Simulation summary

Crystal  Space group  System  measured  Theory  Result
Y3GaS6  Cmc21  Ge substituting for Ga, 1 in 4  undoped Y3GaS6 (Cmc21): band gap 2.88 eV (powder, optical absorption edge)  DD-r2SCANH  computed widest DOS gap near the Fermi level EF 1.479 eV; computed gap between the highest occupied and lowest unoccupied levels 1.200 eV; net spin magnetisation per cell 1 μ_B; largest local spin magnetic moment μ_spin 0.200 μ_B
Mo3SnS6Se2  P3m1  N substituting for S (site 2 of 6), 1 in 18  -  r2SCAN meta-GGA  electronic DOS in a window of about ±0.4 eV centered on the Fermi energy 0.093 states/eV per atom
YNiSn  P6̄2m  -  -  DFT (PBEsol)  c33 141.1 GPa; c44 73.33 GPa; VRH Poisson's ratio 0.270; longitudinal sound velocity vl (polycrystalline) 4.870 km/s; aggregate shear-wave velocity VS 2.736 km/s; Debye temperature from elastic wave velocities 338.0 K
Ti₃GaCN  P3̄m1  Ge substituting for Ga, substituted fraction x = 1/8  -  r2SCAN meta-GGA  lattice parameter a 3.048 Å; lattice constant c 18.05 Å; mean dopant–neighbour distance over the 12 closest atoms 2.912 Å; relative change in volume per atom -0.244 %
Ta₂Rh₂In  -  (001)-oriented film, ~8 Å thick, indexed on the ordered crystal's axes, outermost Ta replaced by Nb  -  DFT (PBEsol)  E_vac − EF 4.3 eV
HfTaNb2S8  C2/m  -  -  rVV10  mean atomic volume 21 A^3/atom
Fr₂ZnTe₂  C2/c  neutral interstitial H, 30-atom host supercell  -  DFT-LDA  net spin magnetisation per cell 1 μ_B
YPt₅Pd₂  Pbam  Ni substituting for Pd, substituted fraction x = 1/8  -  HSE06 hybrid DFT  energy of substitution -0.4 eV
Pt₂Ag  -  (112̄0)-oriented film, parent-cubic {110} orientation, with a thickness of about 12 Å  -  HSE06 hybrid DFT  E_vac − EF 4.9 eV
ZrTi₂Fe₃ (1 1 0) surface  P4/mmm  8.4 Å thin film  -  DFT-LDA  electronic DOS in a window of about ±0.2 eV centered on the Fermi energy 1.075 states/eV per atom; largest local spin magnetic moment μ_spin 0.000 μ_B
ordered Al₂Se₂.₅S₀.₅  Cm  -  -  HSE06 hybrid DFT  average electron effective mass 0.37 m₀
MgLa₂Y  C2/m  -  -  r2SCAN+SOC  electronic DOS in a window of about ±0.2 eV centered on the Fermi energy 1.182 states/eV per atom
ordered SrMg₀.₅Cd₁.₅SbBi  Cm  -  -  HSE06 hybrid DFT  computed Eg 0.6 eV
CrIn2Se4  Imma  -  -  PBEsol+DMFT  long-time d-shell moment in the paramagnet (maximum over sites) 3.697 μ_B; largest unscreened (instantaneous) d-shell local moment 3.863 μ_B
Be₄B (1 0 0) surface  P4/nmm  6.7 Å thin film  -  HISS  computed Eg 0.0 eV
PuSi  Pnma  -  -  r2SCAN meta-GGA  electronic DOS in a window of about ±0.2 eV centered on the Fermi energy 0.757 states/eV per atom; spin polarisation of the electronic states near the Fermi level 51.16 %; largest local spin magnetic moment μ_spin 5.320 μ_B